{"formula": "Y3Pd4", "sg": "R-3", "case": "+4.5% uniaxial strain along [0001]", "xc": "LDA", "calculated bandgap energy [eV]": 0.00}
{"formula": "simple cubic Ge", "sg": "Pm-3m", "observed": "Ge (diamond, Fd-3m): bulk modulus = 77.2 GPa (298 K)", "xc": "r²SCAN", "incompressibility [GPa]": 81}
{"formula": "orthorhombic HfWO₅", "sg": "Pmn2₁", "case": "-0.5% uniaxial strain along [001]", "xc": "PBE", "energy difference ΔE with respect to the unstrained lattice [meV/atom]": 0.246, "uniaxial tensile stress (negative in compression) [GPa]": -0.948}
{"formula": "trigonal LiInSe₂", "sg": "P3m1", "xc": "PET-MAD-S 1.6 (machine-learned potential)", "enthalpy of formation [eV per atom]": -0.97}
{"formula": "orthorhombic AuIn₄", "sg": "Ccce", "case": "-0.75% biaxial strain in the (001) plane", "xc": "PBE", "density of states within about 0.2 eV of the Fermi energy [states/eV per atom]": 0.404, "energy difference ΔE with respect to the unstrained lattice [meV/atom]": 0.650, "⟨σ∥⟩ (tension positive) [GPa]": -0.543}
{"formula": "tetragonal Hf₃Zr₄C₂N₅", "sg": "I4mm", "xc": "PBEsol", "cell volume per atom [Å^3/atom]": 11.9}
{"formula": "tetragonal EuBi₃", "sg": "P4/mmm", "case": "-1.5% biaxial strain in the (001) plane", "xc": "PBEsol", "cell volume per atom [Å^3/atom]": 29.6}
{"formula": "PbSTe", "case": "2D sheet, on the lattice of SnSTe", "xc": "PBE", "density of states within about 0.2 eV of the Fermi energy [states/eV per atom]": 1.088}
{"formula": "B2 RbI", "case": "+2% biaxial strain in the (001) plane", "observed": "unstrained RbI (Fm-3m): volume = 49.47 Å³/atom (diffraction)", "xc": "RPBE", "cell volume per atom [Å^3/atom]": 52.6}
{"formula": "SnSi4", "sg": "R3m", "case": "on the lattice of GeSi4", "xc": "PBEsol", "⟨dNN⟩ [Å]": 2.321, "average distance from the Sn site to its 4 nearest neighbors [Å]": 2.462}
{"formula": "orthorhombic TiSi", "sg": "Cmmm", "xc": "r²SCAN", "density of states within about 0.2 eV of the Fermi energy [states/eV per atom]": 0.510}
{"formula": "tetragonal LaYAl₂O₆", "sg": "P4/mmm", "case": "at 1.5 GPa", "xc": "r²SCAN", "calculated bandgap energy [eV]": 3.70}
{"formula": "orthorhombic GeO₂", "sg": "C222₁", "case": "-2% biaxial strain in the (001) plane", "xc": "PBEsol", "energy difference ΔE with respect to the unstrained lattice [meV/atom]": 3.141, "⟨σ∥⟩ (tension positive) [GPa]": -1.308}
{"formula": "rhombohedral TiSiC₂", "sg": "R3m", "xc": "rSCAN", "electron band mass [m0]": 0.73}
{"formula": "monoclinic FeTaO₂Se₂", "sg": "P2/m", "xc": "HSE06", "largest atomic spin magnetic moment [μ_B]": 3.678}
{"formula": "orthorhombic NbW₃S₈", "sg": "Pmm2", "case": "+2.4% biaxial strain in the (010) plane", "xc": "LDA", "density of states within about 0.4 eV of the Fermi energy [states/eV per atom]": 0.217}